According to r²SCAN, monoclinic Al2 Hf1 Ti2 Zn2 in C2/m (+1.5% biaxial strain parallel to (001)) has a lattice constant a of 8.492 Å, a lattice constant b of 5.925 Å, a lattice constant c of 9.475 Å, a density of 6.559 g/cm³, a mean distance to the nearest neighbour of 2.657 Å and a shortest distance from Ti to its first shell of neighbours of 2.794 Å. According to r²SCAN, tetragonal Au1 Cs4 O2 Rb1 Se1 in P4/mmm has a volume of 36.7 Å³ per atom. At the GGA-PBEsol level, tetragonal Co2 Ge1 Ni2 Si1 in P4/mmm (cell parameters taken from Ni2Pd2GeSi) shows a magnetic moment of 0.11 μB per atom. According to BEEF-vdW, orthorhombic Ag2 Au1 Cu5 In6 Sn2 in Fmm2 (+2.4% equibiaxial strain in (010), other strain components zero) (remark: doubtful) has a density of states within about 0.4 eV of the Fermi level of 0.326 states/eV per atom. According to HSE06, tetragonal MgTe (magnesium telluride) in P42/mnm (+1% strain applied along the [100] axis) has an onset of strong absorption (10 per μm) of 4.195 eV, a reflectance at 589 nm of 15.66 %, a refractive index at 589 nm of 2.310, an extinction coefficient at 589 nm of 0.000, a refractive index at 193 nm of 2.172 and an extinction coefficient at 193 nm of 2.129. According to PET-OMat-S (machine-learned potential), IrNi6AgAl8 in Cmmm has a formation energy of -0.60 eV per atom. At the MS-PBEl level, orthorhombic Ge3 O4 in Pbam shows a volume of 13.0 Å³ per atom. According to N12-SX, tetragonal As1 Se1 U1 in I4/mmm has a largest spin moment on one atom of 2.084 μB. In the lab, As1 Se1 U1 (ZrSiS type, P4/nmm) shows an ordered moment of 1.5 μB (for U). At the LDA level, C30H16N9 in P-1 shows a largest spin moment on one atom of 0.001 μB. According to SCAN, cubic Ge1 Y1 in F-43m (remark: doubtful: it includes the strain energy of another functional's geometry) has a formation energy of 0.09 eV per atom. At the PBEsol+D3(BJ) level, phi-AgIn2 in I4/mcm (+1.5% uniaxial strain along [110]) shows a density of states within about 0.2 eV of the Fermi level of 0.402 states/eV per atom. At the HSE06 level, orthorhombic Ge1 P4 Sn1 Tl2 in Fmm2 shows a calculated band gap of 0.00 eV. At the PET-MAD-S 1.6+D3(BJ) (machine-learned potential) level, trigonal Br3 H2 I1 Sc2 in P3m1 (remark: without LO-TO splitting) shows a highest zone-center phonon of 998 cm⁻¹. At the GLLB-SC level, tetragonal C2 Hg1 N2 in I-42d shows a hole mass (harmonic mean over directions) of 2.938 m_e. At the HSE06 level, rhombohedral Al4 Cd1 Sb4 Se1 in R3m (-2.4% strain applied along the [11-20] axis) shows a volume of 28.9 Å³ per atom. At the r²SCAN level, Cu4ZnCdSi2S4Se4 in P1 (+0.5% uniaxial strain along [010]) shows a lattice constant a of 6.578 Å, a lattice constant b of 6.664 Å, a lattice constant c of 7.737 Å, a density of 4.813 g/cm³, a mean distance to the nearest neighbour of 2.260 Å and a shortest distance from S to its first shell of neighbours of 2.139 Å. At the rev-vdW-DF2 level, monoclinic Mo2 Te6 V1 in C2/m shows a density of states within about 0.2 eV of the Fermi level of 0.609 states/eV per atom, a spin polarisation near the Fermi level of 25.65 % and a largest spin moment on one atom of 1.443 μB. According to TM, orthorhombic Nb4 Ti1 in Fmmm has a density of states within about 0.2 eV of the Fermi level of 1.543 states/eV per atom. According to GGA-PBEsol, rhombohedral Co1 Ge2 Mn3 V2 in R3m has a shear modulus (Hill average) of 123.6 GPa, a Young's modulus (Hill average) of 318.8 GPa, an elastic constant C11 of 420.7 GPa, an elastic constant C12 of 173.1 GPa, an elastic constant C13 of 164.4 GPa and an elastic constant C33 of 429.2 GPa. According to BEEF-vdW, monoclinic Au2 In1 Sn1 in Cm has a calculated band gap of 0.00 eV. At the LDA level, LiIn5S4Se4 in P-42m (+1% uniaxial strain along [110]) shows a calculated smallest direct gap of 0.984 eV. According to HSE06, BeMnS2 in I-42d has an onset of strong absorption (10 per μm) of 4.320 eV, a reflectance at 589 nm of 16.02 %, a refractive index at 589 nm of 2.335, an extinction coefficient at 589 nm of 0.000, a refractive index at 193 nm of 2.814 and an extinction coefficient at 193 nm of 0.698. At the OFR2 level, D1a WNi4 (+1.5% biaxial strain parallel to (110)) shows a density of states within about 0.2 eV of the Fermi level of 0.960 states/eV per atom. According to HSE06, tetragonal CaSnO3 (calcium stannate) in I4/mcm has a calculated band gap of 4.06 eV. As measured, CaSnO3 (Pnma) has a band gap of 4.6 eV (powder, diffuse reflectance).